DFT results

HSE06 gives orthorhombic Ag2SbS3 [Imm2] (remark: doubtful: it relaxed to a cell whose proportions differ from the given one's by over 8%; without LO-TO splitting) a maximum zone-center phonon frequency (no LO-TO splitting) of 359 cm^-1.
r2SCAN predicts that tetragonal ordered In0.25Ga0.5Al0.25Sb [P-42m] (remark: without LO-TO splitting) has a maximum zone-center phonon frequency (no LO-TO splitting) of 310 cm^-1.
PET-OMat-S+D3(BJ) (machine-learned potential) predicts that trigonal PbHg2ZnTe4 [P3m1] (remark: without LO-TO splitting) has a maximum zone-center phonon frequency (no LO-TO splitting) of 170 cm^-1.
r2SCAN gives Na2SrCdCl6 [Fm-3m] (remark: without LO-TO splitting) a maximum zone-center phonon frequency (no LO-TO splitting) of 302 cm^-1.
rev-vdW-DF2 gives tetragonal TiAuIn2 [P4/mmm] (remark: without LO-TO splitting) a maximum zone-center phonon frequency (no LO-TO splitting) of 215 cm^-1.
MACE-MPA-0 (machine-learned potential) gives cubic Mn2CoGe [F-43m] (applied [110]–[001] shear of +1.5%) (remark: without LO-TO splitting) a maximum zone-center phonon frequency (no LO-TO splitting) of 247 cm^-1.
PBEsol gives CuHg2GaTe3S [Cm] (+2.4% biaxial strain in the (001) plane) (remark: without LO-TO splitting) a maximum zone-center phonon frequency (no LO-TO splitting) of 277 cm^-1.
HSE06 gives tetragonal HfGaAl2 [I4/mmm] (remark: without LO-TO splitting) a maximum zone-center phonon frequency (no LO-TO splitting) of 308 cm^-1.
PBEsol gives NbNi2 [Immm] (remark: without LO-TO splitting) a maximum zone-center phonon frequency (no LO-TO splitting) of 243 cm^-1.
r2SCAN gives CdAlBiTe [R3m] (remark: without LO-TO splitting) a maximum zone-center phonon frequency (no LO-TO splitting) of 298 cm^-1.
PET-OMat-S (machine-learned potential) gives trigonal Ga2AlBAs4 [P3m1] (remark: without LO-TO splitting) a maximum zone-center phonon frequency (no LO-TO splitting) of 587 cm^-1.
MACE-MPA-0 (machine-learned potential) predicts that orthorhombic ZrPd3Au2 [Cmmm] (under biaxial strain of -1% in the (001) plane) (remark: without LO-TO splitting) has a maximum zone-center phonon frequency (no LO-TO splitting) of 185 cm^-1.
PBEsol gives tetragonal ordered K0.5Rb1.5PtH2 [P-4m2] (remark: without LO-TO splitting) a maximum zone-center phonon frequency (no LO-TO splitting) of 2003 cm^-1.
When unstrained BaO (Fm-3m) is measured, the highest zone-centre phonon is 146 cm⁻¹ (infrared TO mode). PET-OMat-S (machine-learned potential) gives NiAs-type barium oxide (+2.4% uniaxial strain parallel to [1-100]) (remark: without LO-TO splitting) a maximum zone-center phonon frequency (no LO-TO splitting) of 407 cm^-1.
HSE06 gives CsH2N [Cm] (-1% biaxial strain in the (100) plane) (remark: without LO-TO splitting) a maximum zone-center phonon frequency (no LO-TO splitting) of 3475 cm^-1.
When unstrained KTaO3 (Pm-3m) is measured, the highest zone-centre phonon is 543 cm⁻¹ (powder, 300 K, infrared reflectivity). PET-OMat-S (machine-learned potential) predicts that cubic perovskite potassium tantalate (applied [001]–[110] shear of +1.2%) (remark: without LO-TO splitting) has a maximum zone-center phonon frequency (no LO-TO splitting) of 513 cm^-1.
PBEsol predicts that rhombohedral RbIF6 [R-3m] (remark: without LO-TO splitting) has a maximum zone-center phonon frequency (no LO-TO splitting) of 560 cm^-1.
r2SCAN predicts that cubic ordered Sc0.75In0.25N [Pm-3m] (at 1.5 GPa) (remark: without LO-TO splitting) has a maximum zone-center phonon frequency (no LO-TO splitting) of 549 cm^-1.
PBEsol gives trigonal HfNbSi2C4 [P3m1] (under biaxial strain of -1.5% in the (0001) plane) (remark: without LO-TO splitting) a maximum zone-center phonon frequency (no LO-TO splitting) of 812 cm^-1.
MACE-MPA-0 (machine-learned potential) predicts that Ta2Nb5 [R-3m] (remark: without LO-TO splitting) has a maximum zone-center phonon frequency (no LO-TO splitting) of 209 cm^-1.
PBEsol gives monoclinic InSbF6 [C2/m] (applied [100]–[010] shear of +1.5%) (remark: without LO-TO splitting) a maximum zone-center phonon frequency (no LO-TO splitting) of 537 cm^-1.
r2SCAN gives orthorhombic Si3CSn2 [Imm2] ((100) plane strained biaxially by +1.5%, remaining dimensions unchanged) (remark: without LO-TO splitting) a maximum zone-center phonon frequency (no LO-TO splitting) of 504 cm^-1.
r2SCAN predicts that rhombohedral ordered In0.2Ga0.8P0.8Sb0.2 [R3m] (applied [11-20]–[1-100] shear of +4.5%) (remark: without LO-TO splitting) has a maximum zone-center phonon frequency (no LO-TO splitting) of 374 cm^-1.
PBEsol predicts that cubic IrRhCdIn [F-43m] (remark: without LO-TO splitting) has a maximum zone-center phonon frequency (no LO-TO splitting) of 189 cm^-1.